First-principles data

Q: What does r2SCAN+rVV10 give for tetragonal MgGa$_4$As$_2$S$_4$ (space group I-42d)?
A: The density is 3.97 g cm⁻³, the ΔE vs. competing phases is 54 meV atom⁻¹ and the cohesive energy is 3.74 eV/atom.

Q: What does r2SCAN meta-GGA give for Nd2Ni2Sn (space group Immm) (remark: 4f moments left out)?
A: The magnetic moment per atom is 0.00 μ_B/atom.

Q: What does r2SCAN+rVV10 give for Ni5Al4Se12 (space group P2/m) (remark: the magnetic order is undecided)?
A: The magnetic moment per atom is 0.19 μ_B/atom.

Q: What does RPBE give for a trigonal CoNi$_2$(0001) slab (space group P-3m1) (slab: large)?
A: The adsorption energy of H$_2$O calculated with the RPBE functional is -0.06 eV, the adsorption energy of NH$_3$ calculated with the RPBE functional is -0.32 eV and the difference in adsorption energies ΔΔE_ads(H$_2$O − NH$_3$) at the RPBE level is 0.26 eV.

Task: estimate the r2SCAN meta-GGA result for hexagonal YNi$_3$Rh$_3$As$_4$ (space group P-6m2).
Answer: magnetic moment per atom 0.00 μ_B/atom

Q: What does HSE06+D3 give for monoclinic PbThO$_4$ (space group P2$_1$/c)?
A: The calculated min. direct gap is 2.67 eV, the calculated E$_{gap}$ with SO coupling is 2.45 eV, the density is 9.87 g cm⁻³ and the ΔE vs. competing phases is 71 meV atom⁻¹.

Q: What does HSE06 hybrid DFT give for rhombohedral GaAlO$_3$ (space group R32)?
A: The calculated min. direct gap is 6.21 eV, the density is 5.31 g cm⁻³ and the ΔE vs. competing phases is 26 meV atom⁻¹.
Experimentally, GaAlO3 (alloy, R-3c) has a band gap of 6.45 eV (film, XPS energy-loss onset).

Task: estimate the r2SCAN+U result for monoclinic AgV$_2$O$_6$ (space group C2/c).
Answer: rigidity modulus 21 GPa and Young's modulus of elasticity 55 GPa

Q: What does r2SCAN meta-GGA give for the (10-1) surface of LiSr15(O2)16 (space group C2)?
A: The specific surface energy is 0.53 J m-2.

Task: estimate the r2SCAN meta-GGA result for orthorhombic Mg$_3$Nb$_2$O$_8$ (space group Cmce).
Answer: formation energy -2.95 eV/atom

Q: What does r2SCAN meta-GGA give for monoclinic Zr$_2$CuAs (space group P2$_1$/m)?
A: The formation energy is -0.81 eV/atom.

Task: estimate the DFT (PBEsol) result for a triclinic Zr$_{24}$AsO$_{47}$(001) slab (space group P1).
Answer: specific surface energy 1.12 J m-2

Q: What does HSE06 hybrid DFT give for Ca5Cu6PbP6 (space group P-31m)?
A: The calculated energy band gap is 0.00 eV.

Q: What does r2SCAN+rVV10 give for monoclinic V$_2$Mo$_3$O$_{12}$ (space group P2$_1$/c)?
A: The volume is 15.8 Å³/atom.

Q: What does the study of a defect (r2SCAN+rVV10, against HSE06's band edges) give for a Mg atom occupying a La lattice site in orthorhombic BaLaBiBeS$_5$ (space group P2$_1$2$_1$2$_1$)?
A: The mid-gap defect formation energy in the most favourable chemical-potential limit is 0.99 eV.

Task: estimate the r2SCAN+rVV10 result for monoclinic Sb$_2$O$_3$ (antimony trioxide) (space group P2$_1$/c) (no spin).
Answer: density 5.59 g cm⁻³ and cohesive energy 4.22 eV/atom
Experiment gives Sb2O3 (phase not stated) a density of 5.67 g/cm³ (printed as specific gravity) and a cohesive energy of 4.0547 eV per atom (0 K).